First-principles data

K2MnSe2 (Ibam, orthorhombic) / r2SCAN+rVV10 / volume per atom 29.3 Å³/atom; vs expt.: volume = 30.44 Å³/atom (diffraction)
HfSnO3 (R-3) / r2SCAN+rVV10 / volume per atom 17.0 Å³/atom
Cs2CoS2 (Ibam, orthorhombic) / r2SCAN+rVV10 / volume per atom 30.7 Å³/atom
LiClO4·3H2O (P6_3mc, hexagonal) / r2SCAN+rVV10 / volume per atom 8.7 Å³/atom; vs expt.: volume = 9.38 Å³/atom (diffraction)